ZrTa4C5 (R-3m), Hf substituting for Zr, 1 in 4 | revTPSS (remark: doubtful) | electronic density of states near the Fermi level (within about 0.4 eV) 0.270 states/eV per atom
Cs2PdCl4 (P4/mmm) | PET-OMAD-S (machine-learned potential) | volume 36 A^3/atom; vs lab value: volume = 36.76 Å³/atom (diffraction)
orthorhombic NbWMo2S8 (Pmm2), S-site Se (site 4 of 4), 1 of 16 replaced | SevenNet-0 (machine-learned potential) (remark: doubtful: it includes the strain energy of another functional's geometry) | ΔE_sub 0.3 eV
tetragonal SrRu2As2 (I4/mmm), (100) surface, 4.2 Å slab | PBEsol | workfunction 4.4 eV
3R-molybdenum ditelluride, nanosheet, 1L | LDA | E_vac − E_CBM 4.0 eV; vs lab value: MoTe2 (P63/mmc): electron affinity = 4.14 eV (film, 5.6 nm, UPS valence edge combined with the Tauc gap)
rhombohedral NbSSe (R3m), nanosheet, 4 monolayers | optB86b-vdW | electronic density of states near the Fermi level (within about 0.2 eV) 0.867 states/eV per atom
tetragonal Au4NI (I-4m2) | PET-MAD-S 1.6 (machine-learned potential) | volume 20 A^3/atom
CoAuPb4 (I422), (100) surface, 13.8 Å film | PBEsol | workfunction 3.7 eV